In3GaTe2Se2 (R3m), -2.4% (0001) biaxial strain / r2SCAN+D3(BJ) / volume 30.3 Å³/atom
Ga7AlTe3Se5 (P3m1), -0.75% (0001) biaxial strain / r2SCAN+D3(BJ) / volume 26.4 Å³/atom
HfNbSnS6 (P-31m) / rev-vdW-DF2 / volume 21.4 Å³/atom
Bi2OS2 (P4/nmm), -0.75% (001) biaxial strain / PET-MAD-S 1.6+D3(BJ) (machine-learned potential) / volume 21.5 Å³/atom
FeCoSi (Pnma), +2.4% (010) biaxial strain / MACE-MPA-0 (machine-learned potential) / volume 11.3 Å³/atom
Ta8Ru (I4/mmm), -3% biaxial strain in the (100) plane / PET-OMAD-S (machine-learned potential) / volume 16.7 Å³/atom
Cs2CuAuC4 (P4/mmm) / DFT (PBEsol) / volume 28.0 Å³/atom
Rh7Cd (Fm-3m) / DFT (r2SCAN) / volume 14.3 Å³/atom
Pu4BiSb3 (Pm-3m) / PET-OMat-S (machine-learned potential) / volume 31.3 Å³/atom
β-indium(II) selenide, at a pressure of 0.5 GPa / r2SCAN+D3(BJ) / volume 29.1 Å³/atom
C10H18 (P2_1/c) / r2SCAN+D3(BJ) / volume 7.3 Å³/atom [lab value: volume 8.67 Å³/atom (150 K, diffraction)]
BaCaCdP2 (Cmc2_1) / DFT (PBEsol) / volume 25.7 Å³/atom
HfTi3O8 (P2) / DFT (r2SCAN) / volume 10.7 Å³/atom
Pb2Zn2S3Te (Amm2), at a pressure of 2 GPa / vdW-DF-cx / volume 26.3 Å³/atom
Cd2Be3Se5 (I-4m2) / MACE-MPA-0 (machine-learned potential) / volume 21.9 Å³/atom
antifluorite rubidium(I) oxide (Fm-3m) / rMS-RPBEl / volume 28.5 Å³/atom [lab value: volume 25.52 Å³/atom (diffraction)]